Calculated properties

- CsBaP (cesium barium phosphide) (#129): B3LYP calculated VBM–CBM gap 2.04 eV
- C8H20AsLiO4 (#15): HSE06+D3(BJ) calculated VBM–CBM gap 1.31 eV
- C10H8N2S2 (#14), at 0.5 GPa: HSE06+D3 calculated VBM–CBM gap 3.69 eV
- CsKReBr6 (cesium potassium rhenium bromide) (#216): HSE06 hybrid DFT (remark: not the ground state) calculated VBM–CBM gap 2.58 eV
- PtTe2 (P63mc): HSE06+D3(BJ) calculated VBM–CBM gap 0.00 eV; vs lab value: PtTe2 (layered 1T, P-3m1): band gap 0.5 eV (monolayer, scanning tunneling spectroscopy)
- C18H12P4 (P-1), at 3 GPa: DFT-LDA calculated VBM–CBM gap 0.36 eV
- In2GaAlSb4 (indium gallium aluminum antimonide) (#38), +1% biaxial strain in the (001) plane: DFT (PBEsol) calculated VBM–CBM gap 0.00 eV
- ScPtAuCu (Pmmm), on the lattice of ScPtNiCu: rMS-RPBEl calculated VBM–CBM gap 0.00 eV
- Hf5Pd2 intermetallic (#139): LAK calculated VBM–CBM gap 0.00 eV
- WAu3 intermetallic (#59), -0.75% uniaxial strain along [010]: HSE12 calculated VBM–CBM gap 0.00 eV
- C9H3BCl4F2N2 (#2), at 3 GPa: HSE06+D3(BJ) calculated VBM–CBM gap 2.06 eV
- Co5Ni (Cmmm), -0.8% uniaxial strain along [100]: HSEsol calculated VBM–CBM gap 0.00 eV
- CsVN2 (cesium vanadium nitride) (#227): HSE06 hybrid DFT calculated VBM–CBM gap 1.26 eV
- LiHf2Cl6 (lithium hafnium chloride) (#162): HISS calculated VBM–CBM gap 0.00 eV
- La4FeCuCo2Ge8 (#8): r²SCAN+SOC calculated VBM–CBM gap 0.00 eV
- CrAlF6 (chromium aluminum fluoride) (#225): LDA+U calculated VBM–CBM gap 2.85 eV
- SrNb2O6 (P-31m), -2.4% biaxial strain in the (0001) plane, other dimensions held: DD-r²SCANH calculated VBM–CBM gap 6.34 eV; vs lab value: unstrained SrNb2O6 (P21/c): band gap 4.18 eV (powder, UV-vis diffuse reflectance absorption edge)
- K2Sb2SSe3 (#1), at 6 GPa: HSE06 hybrid DFT calculated VBM–CBM gap 1.19 eV
- CdPb4S4Se (#160): mTASK calculated VBM–CBM gap 1.73 eV
- CdZnGeSe4 (#82), -1.5% biaxial strain in the (001) plane: HSE06 hybrid DFT calculated VBM–CBM gap 1.90 eV
- MgZn4SSe4 (#160), -1.5% biaxial strain in the (10-10) plane: WC calculated VBM–CBM gap 1.57 eV
- Mg2Y3 intermetallic (#123), at 1.5 GPa: DFT (PBEsol) calculated VBM–CBM gap 0.00 eV
- PbHg3S2Se2 (#25), Aem2 order: rev-vdW-DF2 calculated VBM–CBM gap 0.64 eV
- cubic strontium tin oxide, +3% biaxial strain in the (111) plane: AM05 calculated VBM–CBM gap 0.71 eV; vs lab value: unstrained SrSnO3 (Pnma): band gap 3.88 eV (powder, optical absorption edge)